LaGeI (P-3m1): calculated and measured properties

### Lattice constant c
| source | value | notes |
|---|---|---|
| experiment | 11.835 Å | - |
| r2SCAN+D3(BJ) | 11.69 Å | calculated |

### Lattice constant a
| source | value | notes |
|---|---|---|
| experiment | 4.272 Å | - |
| r2SCAN+D3(BJ) | 4.388 Å | calculated |